Calculated properties

r²SCAN run on BaSrV2O7 in C2, #5 finished: formation energy = -3.00 eV/atom
EAM (force field) run on purple plague (AuAl2) finished: volume = 19.9 Å³/atom; vs expt.: volume 18.00 Å³/atom (diffraction)
r²SCAN run on scandium orthophosphate (ScPO4) in Cmmm, #65 finished: volume = 9.5 Å³/atom; vs expt.: ScPO4 (I41/amd): volume 10.50 Å³/atom (diffraction)
LDA run on LaPtSbO6 in P312, #149, -1.6% biaxial strain in the (0001) plane finished: volume = 13.2 Å³/atom
EAM (force field) run on TiPt6Pd in P4/mmm, #123, at 15 GPa finished: lowest optical phonon at the zone centre (negative if imaginary) = 75.26 cm⁻¹
MACE-MPA-0+D3(BJ) (machine-learned potential) run on ZnSeF in C2, #5, +2.4% biaxial strain in the (001) plane (remark: without LO-TO splitting) finished: highest zone-center phonon frequency = 430 cm-1
HSE06 run on ordered In0.75Al0.25P0.75As0.25 in Amm2, #38 finished: calculated band gap = 1.58 eV
vdW-DF-cx run on Hf2SnS3Te3 in P3m1, #156 (remark: doubtful: it includes the strain energy of another functional's geometry) finished: formation energy = -0.90 eV/atom
r2SCAN0 run on chalcopyrite copper aluminum telluride, +1.5% biaxial strain in the (100) plane finished: volume = 27.6 Å³/atom
r²SCAN run on LaCoNiP2 in I-4m2, #119, +1% biaxial strain in the (001) plane finished: density of states within about 0.2 eV of the Fermi level = 0.418 states/eV per atom, spin polarisation near the Fermi level = 6.95 %, largest spin moment on one atom = 1.268 μB, energy relative to the unstrained cell = 1.610 meV/atom, mean in-plane stress, positive in tension = 1.638 GPa
LDA run on hexagonal diamond elemental silicon in P63/mmc, #194, +4.5% shear strain between [1-100] and [0001] finished: lowest optical phonon at the zone centre (negative if imaginary) = 93.53 cm⁻¹
PET-OMat-S (machine-learned potential) run on IrPtCu2 in P4mm, #99 finished: elastic constant C44 = 109.3 GPa, Poisson's ratio (Hill average) = 0.314, longitudinal speed of sound in a polycrystal = 4.477 km/s, transverse speed of sound in a polycrystal = 2.330 km/s, elastic Debye temperature = 325.8 K